Computed values

## hexagonal K3Rh2Cl9 in P63/mmc
r2SCAN with spin–orbit coupling results
r2SCAN Eg w/ SOC: 1.56 eV

## orthorhombic PtC4N2H16Cl6 in Immm
r2SCAN with spin–orbit coupling results
r2SCAN Eg w/ SOC: 2.32 eV

## cubic Rb2SrPbF6 in Fm-3m
r2SCAN with spin–orbit coupling results
r2SCAN Eg w/ SOC: 4.74 eV

## Ca2ScSbO6 in C2/m
r2SCAN with spin–orbit coupling results
r2SCAN Eg w/ SOC: 4.37 eV

## monoclinic PdSiS3 in C2/m
r2SCAN with spin–orbit coupling results
r2SCAN Eg w/ SOC: 1.34 eV

## triclinic C9H12O8Zn in P-1
r2SCAN with spin–orbit coupling results
r2SCAN Eg w/ SOC: 2.86 eV

## Cu2MgBr4 in I-42m
r2SCAN with spin–orbit coupling results
r2SCAN Eg w/ SOC: 1.93 eV

## orthorhombic Ag2ScCl5 in Cmcm
r2SCAN with spin–orbit coupling results
r2SCAN Eg w/ SOC: 2.79 eV

## triclinic Li2W2O7 in P-1
r2SCAN with spin–orbit coupling results
r2SCAN Eg w/ SOC: 4.03 eV
experiment: optical gap 4.03 eV (powder, absorption onset in UV-Vis diffuse reflectance)

## triclinic C17H13F4NO in P-1
r2SCAN with spin–orbit coupling results
r2SCAN Eg w/ SOC: 2.90 eV

## monoclinic K2UHfN4 in P2/m
r2SCAN with spin–orbit coupling results
r2SCAN Eg w/ SOC: 0.88 eV

## rhombohedral Cs8H3Br4Cl in R-3m
r2SCAN with spin–orbit coupling results
r2SCAN Eg w/ SOC: 3.61 eV

## orthorhombic LiTl2NbS4 in Fddd
r2SCAN with spin–orbit coupling results
r2SCAN Eg w/ SOC: 2.29 eV

## PdF2 in P21/c
r2SCAN with spin–orbit coupling results
r2SCAN Eg w/ SOC: 0.79 eV

## orthorhombic NaCdPO4 in Pnma
r2SCAN with spin–orbit coupling results
r2SCAN Eg w/ SOC: 3.74 eV

## cubic K2LiAsF6 in Fm-3m
r2SCAN with spin–orbit coupling results
r2SCAN Eg w/ SOC: 4.86 eV

## tetragonal Rb2MgGeTe4 in I-42m
r2SCAN with spin–orbit coupling results
r2SCAN Eg w/ SOC: 0.87 eV

## monoclinic Li6NBr3 in P21/c
r2SCAN with spin–orbit coupling results
r2SCAN Eg w/ SOC: 2.89 eV

## monoclinic C11H11BrN2O2 in P21
r2SCAN with spin–orbit coupling results
r2SCAN Eg w/ SOC: 4.20 eV

## KBeCl3 in C2/m
r2SCAN with spin–orbit coupling results
r2SCAN Eg w/ SOC: 6.60 eV

## trigonal Ba3Bi2WO9 in P-3c1
r2SCAN with spin–orbit coupling results
r2SCAN Eg w/ SOC: 1.41 eV

## wurtzstannite Cu2ZnGeS4
r2SCAN with spin–orbit coupling results
r2SCAN Eg w/ SOC: 0.90 eV
experiment: band gap 2.1 eV (orthorhombic)

## orthorhombic Y4Ti2Nb2O15 in Imm2
r2SCAN with spin–orbit coupling results
r2SCAN Eg w/ SOC: 3.09 eV

## triclinic C9H21P in P-1
r2SCAN with spin–orbit coupling results
r2SCAN Eg w/ SOC: 4.80 eV

## monoclinic RhIBr2 in C2/m
r2SCAN with spin–orbit coupling results
r2SCAN Eg w/ SOC: 1.15 eV

## C7H7BrN2O in P-1
r2SCAN with spin–orbit coupling results
r2SCAN Eg w/ SOC: 2.58 eV

## monoclinic K3SnSb3 in Cm
r2SCAN with spin–orbit coupling results
r2SCAN Eg w/ SOC: 0.00 eV

## trigonal TlCaScBr6 in P-31c
r2SCAN with spin–orbit coupling results
r2SCAN Eg w/ SOC: 2.88 eV

## monoclinic Rb3Ca2BiO6 in C2/m
r2SCAN with spin–orbit coupling results
r2SCAN Eg w/ SOC: 2.26 eV

## cubic Rb3ScCl6 in Fm-3m
r2SCAN with spin–orbit coupling results
r2SCAN Eg w/ SOC: 4.60 eV

## monoclinic BaLaAs2S6 in P21/c
r2SCAN with spin–orbit coupling results
r2SCAN Eg w/ SOC: 1.85 eV

## monoclinic K2SrP2O7 in P21/c
r2SCAN with spin–orbit coupling results
r2SCAN Eg w/ SOC: 5.62 eV